[DFT (r2SCAN)] GeSi2 (space group Imma), [010] axis strained uniaxially by -1%: strain energy per atom = 1.135 meV per atom, σ_uniaxial (tensile > 0) = -1.685 GPa
[hybrid DFT (HSE06)] Au3CuAg2 (space group C2/m): theoretical Eg = 0.00 eV
[PET-MAD-S 1.6+D3(BJ) (machine-learned potential)] Ga2Te5 (space group I4/m): E_form = -0.30 eV/atom
[DFT (r2SCAN)] InGa3As2P2 (space group Amm2): highest Γ-point phonon frequency of the simulation cell = 345.9 cm-1
[DFT (PBEsol)] Pt4Pd3Si (space group I4/mmm), +1.12% shear deformation between [110] and [001] (remark: without LO-TO splitting): highest optical phonon frequency at Γ = 255 cm-1
[DFT (PBEsol)] AgAl4Si (space group R-3m): resistivity–mean free path product in the basal plane = 11.05 10⁻¹⁶ Ω m², ρλ product along [001] = 31.09 10⁻¹⁶ Ω m², VRH Poisson's ratio = 0.323, vL (polycrystal) = 5.913 km s⁻¹, transverse elastic wave velocity in the polycrystal = 3.022 km s⁻¹, Debye temperature ΘD from the average sound velocity = 383.9 K
[DFT (r2SCAN)] SbGa3NAs3 (space group Pm): E_form = -0.08 eV/atom
[DFT (PBEsol)] TaMoIr10 (space group C2/m): V/N = 14.3 Å^3/atom
[DFT (PBEsol)] MgCd2AsClI2 (space group Pm): polycrystalline shear modulus in the Voigt-Reuss-Hill approximation = 6.77 GPa, Hill Young's modulus EH = 18.20 GPa, VRH Poisson's ratio = 0.344, vL (polycrystal) = 2.570 km s⁻¹, transverse elastic wave velocity in the polycrystal = 1.254 km s⁻¹
[r2SCAN+D3(BJ)] CuAuIn4 (space group P4/mmm) (remark: doubtful: it includes the strain energy of another functional's geometry): excess enthalpy over a mechanical mixture of Fm-3m AuIn2 and Fm-3m CuIn2 = -2.977 meV per atom
[PET-OMat-S (machine-learned potential)] Ta2WMoP4 (space group Amm2): wavenumber of the lowest-lying optical phonon at the Brillouin zone centre (negative if imaginary) = 101.9 cm-1
[DFT (r2SCAN)] Rb2ZnF6 (space group Fm-3m), cell parameters taken from Rb2HgF6 (remark: doubtful: a missing or small moment may come from starting with too little spin, or none): D(E) averaged from about 0.2 eV below to about 0.2 eV above EF = 1.107 states/eV per atom
[PET-OMAD-S (machine-learned potential)] BaSrSeSO8 (space group P3m1), +1% biaxial strain parallel to (10-10), zero out-of-plane strain: strain energy per atom = 0.445 meV per atom, mean in-plane stress (negative in compression) = 0.897 GPa
[PBEsol on HSE06 bands + spin-orbit coupling] Ga3AlN4 (space group P-43m), [001] axis strained uniaxially by +0.8%: electron mobility (directional average, 300 K) = 1361 cm2/V·s, electron mobility μe in the loading direction at T = 300 K = 1369 cm2/V·s, average μe perpendicular to the stress direction at T = 300 K = 1357 cm2/V·s; vs experimental value: Al0.25Ga0.75N (alloy, amorphous): electron mobility 63.1 cm²/(V s) (film, 4.6e+10 carriers per cm³, Hall mobility, undoped, pulsed laser deposited)
[GAM] Ta2Mo (space group P4/nmm): elastic tensor component C33 = 312.3 GPa, elastic tensor component C44 = 127.4 GPa, VRH Poisson's ratio = 0.292, vL (polycrystal) = 4.958 km s⁻¹, transverse elastic wave velocity in the polycrystal = 2.688 km s⁻¹, Debye temperature ΘD from the average sound velocity = 344.9 K
[DFT (PBEsol)] LaPdAs (space group P6_3/mmc): V/N = 21.7 Å^3/atom
[PET-OMAD-S (machine-learned potential)] CdHgZn2S4 (space group I-4), cell parameters taken from CdHgZn2Se4: wavenumber of the lowest-lying optical phonon at the Brillouin zone centre (negative if imaginary) = 47.52 cm-1
[GW (G0W0@r2SCAN)] Sr5MgSeS5 (space group Cm): theoretical Eg = 4.14 eV
[hybrid DFT (HSE06)] Zr3Si4C7 (space group R3m): V/N = 12.8 Å^3/atom
[DFT (r2SCAN)] MgZn3S4 (space group Pm) (remark: without LO-TO splitting): highest optical phonon frequency at Γ = 370 cm-1
[r2SCAN+SOC] Zn4S3Se (space group I4/mmm): V/N = 16.9 Å^3/atom
[rMGGAC] Tl2MgSiS4 (space group I-42m): CBM effective mass = 0.29 m_0
[DFT (LDA)] Ta2MoN3 (space group R32) (remark: doubtful: it includes the strain energy of another functional's geometry): E_form = -1.33 eV/atom
[LAK] Ti2FeIr2PdAl2 (space group P-4m2) (remark: doubtful: it includes the strain energy of another functional's geometry): E_form = -0.82 eV/atom
[DFT (r2SCAN)] Zn2InGa3O8 (space group R-3m): V/N = 10.9 Å^3/atom
[TASK] Ca2Co2BSi (space group Immm), -3% isotropic strain within the (100) plane: D(E) averaged from about 0.2 eV below to about 0.2 eV above EF = 0.403 states/eV per atom
[rev-vdW-DF2] As5P3 (space group P3m1): D(E) averaged from about 0.2 eV below to about 0.2 eV above EF = 0.147 states/eV per atom
[DFT (PBEsol)] BaPdZnGa (space group R3m) (remark: without LO-TO splitting): highest optical phonon frequency at Γ = 205 cm-1
[RS-DDH] AlAs, [110] axis strained uniaxially by -3%: theoretical Eg = 1.85 eV; vs experimental value: unstrained AlAs (F-43m): band gap 2.16 eV
[DFT (r2SCAN)] K4SeTe (space group R-3m), on the lattice of Rb4SeTe: mean nearest-neighbour (NN) spacing = 3.534 Å, mean first-shell distance at the K site = 3.809 Å
[DFT (PBEsol)] CaMg2Al2Se6 (space group P1): V/N = 27.6 Å^3/atom
[PET-MAD-S 1.6 (machine-learned potential)] TaC2 (space group P6/mmm), cell parameters taken from TaB2: wavenumber of the lowest-lying optical phonon at the Brillouin zone centre (negative if imaginary) = -561.0 cm-1